First-principles data

r²SCAN+rVV10 gives Zn substituting for Co (ZnCo) (next to 11 Co and 1 Si) in Co₈Si (space group I4/mmm) (1 in every 24 substituted) (remark: doubtful: it includes the strain energy of another functional's geometry) an energy of substitution of 0.31 eV. DFT-LDA predicts that Rb4Li4SeSTe2 (space group I4mm) has a heat of formation of -1.26 eV/atom. HISS gives the (110) face of Fe₂Al (space group I4₁/amd) (3.8 Å thick) (remark: doubtful) a spin polarisation in the vicinity of the Fermi level of 48.00 %. vdW-DF2 gives Fe2NiW (space group P4/mmm) a magnetic moment per atom of 0.44 μ_B/atom. HSE06 hybrid DFT gives the (001) face of Hf₅Bi₄ (space group I4/m) (3.8 Å thick) a calculated energy band gap of 0.00 eV. r2SCAN meta-GGA gives the (010) face of LaY₂Ni₄Zn₂ (space group C2/m) (4.1 Å thick) a work function Φ of 2.60 eV. r2SCAN meta-GGA predicts that Co substituting for Ni (CoNi) (next to 4 Fe and 8 Ni) in Fe₃Pt₂Ni₇ (space group P4/mmm) (1 in every 28 substituted) has an energy of substitution of 0.10 eV. HISS gives NbRhCuIn (space group F4̄3m) (remark: doubtful: the gap is so narrow that the bands may be inverted) an effective mass of electrons of 0.59 mₑ. v2-sregTM predicts that the (100) surface of SrRuSb2 (space group P4/nmm) (6.5 Å film) has a work function Φ of 3.56 eV. HISS predicts that Sn5As4P (space group I4/mmm) (remark: doubtful) has a density of electronic states g(E) within roughly 0.2 eV on either side of the Fermi level of 0.351 states/eV per atom. SevenNet-0 (machine-learned potential) gives Mg₃Ir₂RhIn₃ (space group P6̄2m) a K0 of 96 GPa. DFT (PBEsol) predicts that ScZrRuFe (space group F-43m) (remark: doubtful) has a density of electronic states g(E) within roughly 0.4 eV on either side of the Fermi level of 0.978 states/eV per atom. DFT (PBEsol) gives CdHgO2 (space group C2/m) an atomic volume of 16.5 Å^3/atom. As measured, it has a volume of 15.04 Å³/atom (diffraction). DFT (PBEsol) predicts that wurtz-kesterite Li₂CoSnS₄ has a max. atomic spin moment ms of 2.131 Bohr magnetons. r²SCAN+SOC predicts that Ta substituting for Sc (TaSc) (10-fold site) in Sc₃FeSi₃ (space group C2/m) (1 in every 18 substituted) (remark: doubtful: it includes the strain energy of another functional's geometry) has an energy of substitution of 0.78 eV. HSE06+D3(BJ) gives ordered GaSe₀.₅S₀.₅ (space group Cm) an atomic volume of 22.2 Å^3/atom.